First-principles data

| Compound | Space group | Case | Method | Remark | Result | expt. |
|---|---|---|---|---|---|---|
| MoVS3Se | - | I substituting for S (site 2 of 3) in a sheet, 16.7% I | LDA+SOC | - | DOS within ~0.4 eV of E$_{F}$ 0.400 states/eV per atom | - |
| In$_{6}$AuCuPd$_{8}$ | I4/mmm | - | r2SCAN | - | ρ$_{calc}$ 11.10 g/cm3; mean nearest-neighbor separation 2.784 Å; a 4.631 Å; c-axis length 25.13 Å; mean Cu–neighbor distance (14 nearest neighbors) 2.936 Å; mean Au–neighbor distance (14 nearest neighbors) 2.941 Å | - |
| Ag$_{3}$PdSc$_{4}$ | P4/mmm | (110) slab, 9.4 Å thick film | r2SCAN | - | E$_{surf}$ 1.2 J/m^2 | - |
| Cu$_{7}$Rh$_{3}$ | C2/m | (100) slab, 12.9 Å thick film | r2SCAN | - | vacuum work function 4.3 eV | - |
| WNb | - | slab cut parallel to the (111) plane, slab thickness of about 7 Å | r2SCAN | - | vacuum work function 3.4 eV | - |
| CoPt2Al4 | C2/m | - | r2SCAN | - | theoretical bandgap energy 0.0 eV | - |
| PbO$_{2}$ | Pnnm | - | LDA | - | mean atomic volume 13 Å³/atom | PbO2 (P42/mnm): volume 13.88 Å³/atom (diffraction) |
| NbCrB2 | Pm | - | TASK | - | theoretical bandgap energy 0.0 eV | - |
| Ni$_{2}$RhTe$_{6}$ | P$\bar{3}$1m | - | r2SCAN | - | DOS within ~0.2 eV of E$_{F}$ 0.378 states/eV per atom | - |
| AuTa$_{3}$ | P4/mmm | (110) slab, 9.5 Å thick film | mBEEF | - | E$_{surf}$ 2.1 J/m^2 | - |
| Sn$_{3}$Pb$_{4}$S$_{6}$Se | Cm | neutral Pb-site vacancy (site 4 of 4), relative to the pure elements, supercell of 42 atoms | SCAN | doubtful: it includes the strain energy of another functional's geometry | ΔE$_{f}$ 1.3 eV | - |
| Pd$_{9}$Ti$_{2}$Mg | P4/mmm | - | r2SCAN | - | DOS within ~0.4 eV of E$_{F}$ 0.567 states/eV per atom | - |
| LiSb3O4Cl2 | Amm2 | (110) surface, 7.5 Å film | r2SCAN+rVV10 | - | VBM depth below vacuum 6.4 eV | - |
| FeScLa$_{2}$O$_{6}$ | P$\bar{1}$ | neutral O-site vacancy (site 2 of 3), supercell size: 30 atoms | r2SCAN+rVV10 | not the ground state | total spin magnetic moment of the cell 13 μB; maximum local spin moment 3.823 μB | - |
| CaP$_{2}$O$_{4}$H$_{4}$ | C2/c | neutral P-site vacancy, relative to the pure elements, supercell of 44 atoms | r2SCAN+D3(BJ) | - | ΔE$_{f}$ 2.6 eV | - |
| TaFePb$_{2}$O$_{6}$ | Amm2 | neutral O-site vacancy (next to 1 Fe and 1 Ta), supercell size: 30 atoms | vdW-DF | not the ground state; doubtful: the moment doesn't fit the electron count, so bands are partly filled on this k-mesh | theoretical energy gap between occupied and unoccupied states 0.000 eV | - |
| Pd$_{3}$Se | Cmcm | (110) slab, 9.1 Å thick film | r2SCAN | - | E$_{surf}$ 1.1 J/m^2 | - |
| GaPt$_{7}$Ca$_{2}$P$_{3}$ | I$\bar{4}$m2 | neutral interstitial O atom, supercell size: 26 atoms | WC | - | DOS within ~0.4 eV of E$_{F}$ 0.343 states/eV per atom | - |
| Fe3Al | Fm-3m | Ag substituting for Al, 25% Ag | mBEEF | - | DOS within ~0.4 eV of E$_{F}$ 0.799 states/eV per atom; spin polarisation near the Fermi level -55.35 %; total spin magnetic moment of the cell 30.33 μB; maximum local spin moment 2.641 μB | - |
| Ga$_{3}$InTe$_{2}$Se$_{2}$ | Cm | atomically thin sheet, 1L | MS0 | doubtful: it includes the strain energy of another functional's geometry | heat of formation -0.4 eV per atom | - |
| Al$_{2}$In$_{4}$P$_{5}$Sb | P1 | - | r2SCAN | - | theoretical width of the largest electronic gap close to E$_{F}$ 1.007 eV; theoretical energy gap between occupied and unoccupied states 1.007 eV | - |
| Sn$_{2}$Ca$_{5}$Sb | Fmmm | Sn-site Pb, 1/8 substitution | r2SCAN-L | doubtful: it includes the strain energy of another functional's geometry | energy of substitution 0.4 eV | - |
| Al$_{3}$In$_{4}$PAs$_{6}$ | R3m | neutral interstitial In, relative to the pure elements, supercell of 42 atoms | LDA | doubtful: it includes the strain energy of another functional's geometry | ΔE$_{f}$ 2.7 eV | - |
| GaInTe$_{3}$ | Cc | (010) slab, 19.2 Å thick film | SCAN+rVV10 | doubtful: it includes the strain energy of another functional's geometry | E$_{surf}$ 0.4 J/m^2 | - |
| GaNiPt$_{2}$ | P4/mmm | neutral Pt-on-Ga antisite defect, relative to the pure elements, supercell of 32 atoms | MACE-MPA-0 (machine-learned potential) | - | ΔE$_{f}$ 1.8 eV | - |
| fluorite CaF$_{2}$ | - | Ca-site K, x_K = 25% | mBJ | - | total spin magnetic moment of the cell 1 μB; maximum local spin moment 0.140 μB | - |
| Zn$_{2}$Ni$_{2}$Ge | - | slab cut parallel to the (10$\bar{1}$0) plane, thickness ≈ 14 Å, indices referred to the ordered cell, Co substituted for the outermost Ni | r2SCAN | - | theoretical bandgap energy 0.0 eV | - |
| CoRhTa$_{4}$ | P4/mcc | (101) slab, 7.8 Å thick film | r2SCAN | - | mean nearest-neighbor separation 2.512 Å; film thickness measured between the outermost atomic centers 6.311 Å; minimum nearest-neighbour distance 2.372 Å | - |
| Pt$_{2}$SnTiS$_{8}$ | P3m1 | neutral Pt-site vacancy (site 2 of 2), supercell size: 36 atoms | rVV10 | doubtful: the moment doesn't fit the electron count, so bands are partly filled on this k-mesh | theoretical energy gap between occupied and unoccupied states 0.000 eV | - |
| PdIrNb$_{2}$Si$_{2}$ | Pmc2$_{1}$ | Si-site Zn (site 1 of 2), 1/8 substitution | r2SCAN+SOC | doubtful: it includes the strain energy of another functional's geometry | energy of substitution 1.5 eV | - |
| Ni$_{6}$YGe$_{6}$ | P6/mmm | (10$\bar{1}$1) slab, 3.8 Å thick film | r2SCAN | - | vacuum work function 4.5 eV | - |
| Sb$_{2}$SeTe$_{2}$ | P2/m | atomically thin sheet, 2L | r2SCAN+D3(BJ) | - | VBM depth below vacuum 5.0 eV | - |